Simulation summary

GFN1-xTB (tight binding) run on hexagonal ZrMoSe4 (space group P-6m2, No. 187) (remark: doubtful: it relaxed to a cell whose proportions differ from the given one's by over 8%; without LO-TO splitting) finished: highest optical phonon frequency at Γ = 265 cm-1
rVV10 run on 1T-CrSe2 finished: min. optical phonon freq. at Γ (imag. as negative) = 135.6 cm-1
AM05 run on CsRbCl2 (space group P4/mmm) finished: volume per atom = 33.7 Å³/atom
PBE+D3(BJ) run on monoclinic Sb4S3Te3 (space group C2/m, No. 12) finished: volume per atom = 28.2 Å³/atom
DFT (r2SCAN) run on cuprite-type Ag2O finished: volume per atom = 17.9 Å³/atom [lab value: volume 17.98 Å³/atom (diffraction)]
DFT (PBEsol) run on KSn2 (space group Fd-3m) finished: bulk modulus B0 = 29 GPa
PBE+U run on orthorhombic Rb3PdFeO4 (space group Cmcm, No. 63) finished: highest spin magnetic moment among all atomic sites = 4.170 μB
DFT-LDA run on hexagonal LiCaP (space group P-62m, No. 189), under biaxial strain of -1% in the (0001) plane finished: calculated energy band gap = 1.21 eV